We ran rev-vdW-DF2 on L12 Ir3Ta in #221 and found that its density of states within about 0.2 eV of the Fermi level is 0.357 states/eV per atom and its mean Fermi velocity is 6.184 10⁵ m/s.
We ran DFT-LDA on AlPt2MgCa in #119 and found that its density of states within about 0.2 eV of the Fermi level is 0.400 states/eV per atom.
We ran WC on YCuZn4 in R3m and found that its density of states within about 0.2 eV of the Fermi level is 0.489 states/eV per atom.
When Ba2Ge3Sn in Pmm2 is calculated with rSCAN, the density of states within about 0.2 eV of the Fermi level is 0.418 states/eV per atom.
We ran optB88-vdW on ordered Si0.5Ge0.25Sn0.25 in #156 (under 1 GPa pressure) and found that its density of states within about 0.2 eV of the Fermi level is 0.123 states/eV per atom.
When ordered Ge0.5Si2.5C in #160 is calculated with rev-vdW-DF2, the density of states within about 0.2 eV of the Fermi level is 0.154 states/eV per atom.
We ran r²SCAN on In5Cu in #123 and found that its density of states within about 0.2 eV of the Fermi level is 0.420 states/eV per atom.
We ran OFR2 on MoPAs in #12 and found that its density of states within about 0.2 eV of the Fermi level is 0.256 states/eV per atom.
We ran MS-PBEl on Ru4NiPdAl4 in Amm2 (-0.5% uniaxial strain along [001]) and found that its density of states within about 0.2 eV of the Fermi level is 1.009 states/eV per atom.
We ran TM on FeV3 in #223 (-2.25% isotropic strain within the (001) plane) and found that its density of states within about 0.2 eV of the Fermi level is 0.789 states/eV per atom, its energy relative to the unstrained cell is 18.68 meV/atom and its mean in-plane stress, positive in tension is -11.72 GPa.
When Zn4PbS4Te in #160 is calculated with r²SCAN, the density of states within about 0.2 eV of the Fermi level is 0.136 states/eV per atom.
When SrTiPd2Al in I-4m2 is calculated with rVV10, the density of states within about 0.2 eV of the Fermi level is 1.257 states/eV per atom.
When PtIrFeV in #47 is calculated with PBEsol+SOC (remark: doubtful), the density of states within about 0.2 eV of the Fermi level is 0.733 states/eV per atom, the largest spin moment on one atom is 2.268 μB and the largest orbital moment on one atom, in size is 0.061 μB.
When BaPtZn in P63/mmc (+1% uniaxial strain along [11-20]) is calculated with r²SCAN, the density of states within about 0.2 eV of the Fermi level is 0.414 states/eV per atom, the energy relative to the unstrained cell is 0.345 meV/atom and the uniaxial stress, positive in tension is 0.469 GPa.
We ran vdW-DF3-opt2 on ZnSrBaGe in #160 and found that its density of states within about 0.2 eV of the Fermi level is 0.512 states/eV per atom and its mean Fermi velocity is 2.633 10⁵ m/s.
When Hf2ZnNi3Al2 in P-4m2 is calculated with optB86b-vdW, the density of states within about 0.2 eV of the Fermi level is 0.478 states/eV per atom.
When hexagonal nickel nitride is calculated with PBEsol+SOC, the density of states within about 0.2 eV of the Fermi level is 0.607 states/eV per atom.
When Al3AgNiPt in #99 (fixed PtNiCuAl3 cell) is calculated with GGA-PBEsol, the density of states within about 0.2 eV of the Fermi level is 0.277 states/eV per atom.
When HfSTe in C2/m is calculated with HSE, the density of states within about 0.2 eV of the Fermi level is 0.083 states/eV per atom.
When Rh3PtCa2 in #166 is calculated with HSE, the density of states within about 0.2 eV of the Fermi level is 0.472 states/eV per atom.
We ran r²SCAN-L on PtPd2Au in P4/mmm and found that its density of states within about 0.2 eV of the Fermi level is 1.200 states/eV per atom and its mean Fermi velocity is 3.228 10⁵ m/s.
When MgCaBa in #107 (+2% isotropic strain within the (110) plane) is calculated with r²SCAN+D3(BJ)-ATM, the density of states within about 0.2 eV of the Fermi level is 1.064 states/eV per atom, the mean Fermi velocity is 3.347 10⁵ m/s, the energy relative to the unstrained cell is 4.211 meV/atom and the mean in-plane stress, positive in tension is 0.753 GPa.
When Mo3Au2 in I4/mmm (on the lattice of Ta3Au2) is calculated with mBEEF, the density of states within about 0.2 eV of the Fermi level is 0.613 states/eV per atom.
When B2 RhAl in Pm-3m (+2% uniaxial strain along [110]) is calculated with LDA (VWN), the density of states within about 0.2 eV of the Fermi level is 0.334 states/eV per atom and the mean Fermi velocity is 4.995 10⁵ m/s.
We ran r²SCAN+rVV10 on HfCoNiSi3 in R3m (at 4 GPa) and found that its density of states within about 0.2 eV of the Fermi level is 0.311 states/eV per atom.
We ran HSE on TaCo2Al in Fm-3m (-2.25% uniaxial strain along [110]) and found that its density of states within about 0.2 eV of the Fermi level is 0.144 states/eV per atom, its spin polarisation near the Fermi level is 92.20 %, its largest spin moment on one atom is 1.365 μB, its energy relative to the unstrained cell is 7.091 meV/atom and its uniaxial stress, positive in tension is -7.646 GPa. As measured, unstrained TaCo2Al (Fm-3m) has an ordered moment of 0.75 μB (for Co).
When Hf3SSe2Te3 in #156 (-1.5% isotropic strain within the (0001) plane) is calculated with MS-B86bl, the density of states within about 0.2 eV of the Fermi level is 0.226 states/eV per atom.
When CoRhBaAs2 in #119 is calculated with HSE, the density of states within about 0.2 eV of the Fermi level is 0.390 states/eV per atom, the shear modulus (Hill average) is 52.84 GPa, the Young's modulus (Hill average) is 131.7 GPa, the elastic constant C11 is 173.9 GPa, the elastic constant C12 is 56.58 GPa and the elastic constant C13 is 56.92 GPa.
When epsilon1-Cu3Ge in Pmmn (+1.5% biaxial strain in the (001) plane, other dimensions held) is calculated with r²SCAN+SOC, the density of states within about 0.2 eV of the Fermi level is 0.265 states/eV per atom, the energy relative to the unstrained cell is 5.113 meV/atom and the mean in-plane stress, positive in tension is 4.311 GPa.
When VTi2Ge2Si4 in #21 is calculated with DFT-LDA, the density of states within about 0.2 eV of the Fermi level is 0.360 states/eV per atom.
We ran MS2 on TaNbWMo in F-43m and found that its density of states within about 0.2 eV of the Fermi level is 0.604 states/eV per atom and its mean Fermi velocity is 7.740 10⁵ m/s.
When InCu3Au2 in #187 (fixed Au2Ag3In cell) is calculated with r²SCAN+SOC (remark: doubtful: a control may not isolate what it is meant to, or may not be quite as described), the density of states within about 0.2 eV of the Fermi level is 0.307 states/eV per atom.